Simulation summary

1. L12 Ni₃Ge [Pm-3m]: PET-OMat-S (machine-learned potential) volume 11.4 Å³/atom
2. RuMoSi₄ [P4/mmm]: r2SCAN volume 15.0 Å³/atom
3. ZnTe [F-43m], [001] axis strained uniaxially by -0.8%: PET-OMAD-S (machine-learned potential) volume 28.0 Å³/atom; vs experimental value: unstrained ZnTe (F-43m): volume 28.22 Å³/atom (diffraction)
4. rock-salt LaTe [Fm-3m], +1.5% biaxial strain in the (110) plane: r2SCAN volume 34.7 Å³/atom; vs experimental value: unstrained LaTe (Fm-3m): volume 33.11 Å³/atom (diffraction)
5. Ge₅C₇ [Cm], -0.75% isotropic strain within the (010) plane: r2SCAN volume 12.2 Å³/atom
6. Nb [Fm-3m]: r2SCAN volume 18.7 Å³/atom; vs experimental value: Nb (Im-3m): volume 18.07 Å³/atom (diffraction)
7. cubic pyrochlore Pb₂Nb₂O₇: PBE volume 14.3 Å³/atom
8. Ga₄As₃N [P-43m]: PBEsol volume 19.3 Å³/atom
9. TiW₃Co₈ [P-4m2]: EAM (force field) volume 12.9 Å³/atom
10. ZrO2 [Pca21], -1% biaxial strain in the (001) plane: PBEsol volume 11.1 Å³/atom; vs experimental value: unstrained ZrO2 (Pca21): volume 11.28 Å³/atom (diffraction)
11. Sr₂PbTiO₆ [Amm2]: PBEsol volume 14.3 Å³/atom
12. Ti₂NbVN₄ [R3m], +1.5% isotropic strain within the (10-10) plane: MACE-MPA-0 (machine-learned potential) volume 9.8 Å³/atom
13. Ba₂BiNbO₆ [P4/mmm], external pressure of 7.5 GPa: r2SCAN volume 15.0 Å³/atom
14. RhAl [P3m1]: PBEsol volume 14.2 Å³/atom
15. CuGaSSe [P3m1]: PET-MAD-S 1.6 (machine-learned potential) volume 20.6 Å³/atom
16. hcp Rh: r2SCAN volume 13.8 Å³/atom; vs experimental value: Rh (Fm-3m): volume 13.75 Å³/atom (diffraction)
17. InAlO₃ [P6₃/mmc], -0.75% isotropic strain within the (0001) plane: LAK volume 11.0 Å³/atom
18. W₂SSeTe₂ [P3m1], -1.5% isotropic strain within the (0001) plane: SevenNet-0+D3(BJ) (machine-learned potential) volume 21.1 Å³/atom
19. CsMnI₃ [P6₃/mmc], -3.6% isotropic strain within the (0001) plane: r2SCAN volume 38.8 Å³/atom; vs experimental value: unstrained CsMnI3 (P63/mmc): volume 40.42 Å³/atom (diffraction)
20. TaRuCoAl [P4mm]: MACE-MPA-0 (machine-learned potential) volume 14.0 Å³/atom
21. half-Heusler YPdBi [F-43m]: PBE volume 25.3 Å³/atom
22. B1 GaN: SCAN volume 9.4 Å³/atom; vs experimental value: GaN (P63mc): volume 11.52 Å³/atom (diffraction)
23. PdNiSi2 [P4mm]: LDA volume 12.5 Å³/atom
24. Ni₂CuSn [R3m], -1% isotropic strain within the (0001) plane: SevenNet-0 (machine-learned potential) volume 13.3 Å³/atom; vs experimental value: unstrained Ni2CuSn (Fm-3m): volume 13.05 Å³/atom (diffraction)
25. SiTiN2 [R-3m]: SevenNet-l3i5 (machine-learned potential) volume 8.2 Å³/atom
26. ZrPtGe₂ [Pmc2₁]: revTPSS volume 17.3 Å³/atom
27. BaCu₂Se₂ [I4/mmm]: PET-OMat-S (machine-learned potential) volume 21.9 Å³/atom; vs experimental value: volume 21.52 Å³/atom (diffraction)
28. La2Sb [I4/mmm], -0.8% biaxial strain in the (001) plane: PET-OMAD-S (machine-learned potential) volume 31.4 Å³/atom; vs experimental value: unstrained La2Sb (I4/mmm): volume 32.32 Å³/atom (diffraction)
29. PbGe₇ [P3m1]: PBEsol volume 24.9 Å³/atom
30. ScBi2FeO6 [R3], +1% biaxial strain in the (0001) plane: SevenNet-l3i5 (machine-learned potential) volume 13.6 Å³/atom
31. Ag2InGaS4 [I-4], -0.8% uniaxial strain along [001]: PET-OMat-S (machine-learned potential) volume 23.6 Å³/atom
32. AgIn [Pm-3m]: PET-OMat-S (machine-learned potential) volume 21.6 Å³/atom